cubic CuH6Li2Pd (space group Fm-3m, cubic) / r²SCAN / H s partial density of states at the Fermi level 0.061 per eV per atom of any kind
orthorhombic BiHfKS4 (space group Pmm2, orthorhombic) / r²SCAN / heat of formation -1.3 eV/atom
orthorhombic FeO6Pb2W (space group Pnma, orthorhombic) / r²SCAN+U+rVV10 / maximum atomic magnetic moment μ_max 3.40 μB / μ_0M_s 0.00 T / min(E_non-FM) − EFM -5 meV per magnetic atom
rhombohedral Br6MnZr (space group R-3, rhombohedral) / r²SCAN+U+rVV10 / net magnetic moment μ 0.0 μB/atom
α-gadolinium(III) sulfide / HSE / theoretical bandgap 1.4 eV; vs lab value: Gd2S3 (phase not stated): band gap = 2.55 eV
monoclinic CsRuSe2 (space group C2/c, monoclinic), double counting: following, kelvin: 600 / PBEsol+DMFT at 600 K / relative DMFT spectral weight of the magnetic ions at the poorer gap edge (taken as 0 for no gap or a gap set by a wide band) 0.0 %
monoclinic FeGaLa2N4 (space group C2, monoclinic) / r²SCAN+rVV10 / heat of formation -0.9 eV/atom
cubic H4LiMn2 (space group Fd-3m, cubic) / r²SCAN / maximum atomic magnetic moment μ_max 2.22 μB / μ_0M_s 1.14 T / abs((N_↑ − N_↓)/(N_↑ + N_↓)) at EF 5 % / min(E_non-FM) − EFM 29.4 meV per magnetic atom
monoclinic Ag2NiO2 (space group C2/m, monoclinic) / r²SCAN (remark: the magnetic order is undecided) / maximum atomic magnetic moment μ_max 0.89 μB / μ_0M_s 0.00 T / abs((N_↑ − N_↓)/(N_↑ + N_↓)) at EF 0.0 % / min(E_non-FM) − EFM -1 meV per magnetic atom
KMnCl3 (space group Pnma) / r²SCAN+rVV10 / maximum atomic magnetic moment μ_max 4.37 μB / μ_0M_s 0.00 T / min(E_non-FM) − EFM -2 meV per magnetic atom; vs lab value: ordered moment = 4.6 μB (α, for Mn)
triclinic (C6H8O4)(Br2) (space group P-1, triclinic) / r²SCAN+D4 / D_calc 2.10 g cm⁻³
monoclinic Cr2O8PaW (space group P2, monoclinic) / HSE / theoretical bandgap 1.2 eV
perovskite SrHfS3 (space group Pnma) / r²SCAN / volume per atom 23 Å³/atom
cubic BiCsK2 (space group Fm-3m, cubic) / mBJ / theoretical offset of the smallest direct gap above Eg from the modified Becke–Johnson (mBJ) potential 0.00 eV
tetragonal O7Ta8V2 (space group I4/mmm, tetragonal) / GGA-PBE / D_calc 12.67 g cm⁻³ / energy relative to competing phases 16 meV atom⁻¹ / cohesive energy per atom 7.39 eV/atom / DOS(EF) 0.43 per eV per atom
rhombohedral KS2Sc (space group R-3m, rhombohedral), start: r²SCAN / GW (G0W0 from r²SCAN) / theoretical bandgap 3.5 eV
hexagonal HfRhSn (space group P-62c, hexagonal) / r²SCAN / net magnetic moment μ 0.0 μB/atom
monoclinic NiP2 (space group C2/c) / r²SCANh / volume per atom 15 Å³/atom; vs lab value: volume = 14.50 Å³/atom (diffraction)
tetragonal Ag4ClO4V (space group P4/nmm, tetragonal) / r²SCAN / D_calc 5.47 g cm⁻³ / energy relative to competing phases 126 meV atom⁻¹ / cohesive energy per atom 3.89 eV/atom
KFe4AsTe3 (space group Amm2) / r²SCAN+rVV10 / volume per atom 27 Å³/atom
tetragonal Cl4K2Mo (space group I4/mmm, tetragonal) / r²SCAN+rVV10 / theoretical bandgap 2.1 eV
hexagonal NaNbO2 (space group P63/mmc, hexagonal) / r²SCANh / net magnetic moment μ 0.0 μB/atom
RbVWCl6 (space group Cm) / r²SCAN+U+rVV10 / D_calc 3.47 g cm⁻³ / energy relative to competing phases 33 meV atom⁻¹
tetragonal AlBeFe2 (space group I4/mmm, tetragonal) / r²SCAN / heat of formation -0.2 eV/atom